{"formula": "C6H4ClNO", "sg": "P2_1, monoclinic", "case": "-1% (100) biaxial strain", "xc": "DD-r²SCANH", "calculated electronic band gap [eV]": 3.27}
{"formula": "Ga5N4Sb", "sg": "R3m, rhombohedral", "xc": "GFN1-xTB (tight binding)", "volume per atom [Å³ per atom]": 14.9}
{"formula": "Ca2CdAuZn4", "sg": "Pm", "xc": "DFT (PBEsol)", "remark": "doubtful: it relaxed to a cell whose proportions differ from the given one's by over 8%", "mean density of states in a window of roughly ±0.2 eV centred on E_F [states/eV per atom]": 0.516}
{"formula": "Sn2BiInSe2S3", "sg": "Cm, monoclinic", "xc": "DFT (PBEsol)", "formation energy per atom [eV/atom]": -0.42}
{"formula": "I2Br", "sg": "C2, monoclinic", "case": "+0.5% uniaxial strain parallel to [100]", "xc": "rev-vdW-DF2", "electron effective mass [mₑ]": 0.69}
{"formula": "Cr3Mo5", "sg": "Im-3m, cubic", "xc": "r2SCAN meta-GGA", "compression modulus [GPa]": 272}
{"formula": "Nb6Ga2C", "sg": "I4/mmm, tetragonal", "xc": "PET-OMat-S (machine-learned potential)", "remark": "without LO-TO splitting", "highest-frequency Γ mode without LO–TO splitting [cm-1]": 698}
{"formula": "C20H18", "sg": "C2, monoclinic", "xc": "rVV10", "wavenumber of the lowest-lying optical phonon at the Brillouin zone centre (negative if imaginary) [cm-1]": 41.29}
{"formula": "Ba2PbTiO6", "sg": "Fm-3m", "case": "+1% biaxial strain in the (001) plane", "xc": "DFT (PBEsol)", "remark": "doubtful", "electron effective mass [mₑ]": 0.37}
{"formula": "Ba3O", "sg": "Cmme, orthorhombic", "xc": "DFT (PBEsol)", "wavenumber of the lowest-lying optical phonon at the Brillouin zone centre (negative if imaginary) [cm-1]": 31.64}
{"formula": "Mn3Fe3PtCo", "sg": "P4mm, tetragonal", "case": "-0.75% (001) biaxial strain", "xc": "SevenNet-l3i5 (machine-learned potential)", "energy difference ΔE with respect to the unstrained lattice [meV/atom]": 0.912, "half-trace of the in-plane stress tensor (compression negative) [GPa]": -1.726}
{"formula": "AgCl3", "sg": "R-3m, rhombohedral", "xc": "optB88-vdW", "volume per atom [Å³ per atom]": 26.3}
{"formula": "ordered In0.25Ga0.75P", "sg": "P3m1, trigonal", "xc": "r²SCAN+rVV10", "calculated minimum direct band gap [eV]": 1.250}
{"formula": "ordered CaS0.25Se0.75", "sg": "Cmmm, orthorhombic", "xc": "DFT (PBEsol)", "volume per atom [Å³ per atom]": 24.6}
{"formula": "TiGe", "sg": "P2_13, cubic", "xc": "MS1", "mean density of states in a window of roughly ±0.2 eV centred on E_F [states/eV per atom]": 0.896}
{"formula": "Cs3NbO4", "sg": "Imm2, orthorhombic", "case": "+0.75% (001) biaxial strain", "xc": "PET-OMAD-S (machine-learned potential)", "volume per atom [Å³ per atom]": 25.8}
{"formula": "CrRh", "sg": "Pm-3m, cubic", "xc": "r2SCAN meta-GGA", "volume per atom [Å³ per atom]": 13.8}
{"formula": "ordered Zn0.5Cd0.5S2", "sg": "P2_1/c, monoclinic", "xc": "r2SCAN meta-GGA", "harmonic mean of the directional hole effective masses [mₑ]": 0.484}
{"formula": "Li6MoO6", "sg": "R-3, rhombohedral", "xc": "HSE06 hybrid DFT", "electron effective mass [mₑ]": 1.81}
{"formula": "Zr2IrNi", "sg": "Amm2, orthorhombic", "xc": "DFT (PBEsol)", "calculated electronic band gap [eV]": 0.00}
{"formula": "Cs2LuScTe4", "sg": "R-3m", "xc": "DFT (PBEsol)", "volume per atom [Å³ per atom]": 35.5}
{"formula": "chalcopyrite ZnGeAs2", "case": "+2% (100) biaxial strain", "xc": "SevenNet-0 (machine-learned potential)", "volume per atom [Å³ per atom]": 23.8, "measured": "unstrained ZnGeAs2 (I-42d): volume 22.40 Å³/atom (diffraction)"}
{"formula": "DyPtPb", "sg": "F-43m, cubic", "xc": "MACE-MPA-0 (machine-learned potential)", "remark": "not the ground state", "volume per atom [Å³ per atom]": 25.8}
{"formula": "TiNb2WCo2", "sg": "I4mm, tetragonal", "case": "+3% biaxial strain parallel to (001), zero out-of-plane strain", "xc": "SOGGA", "mean density of states in a window of roughly ±0.4 eV centred on E_F [states/eV per atom]": 1.181}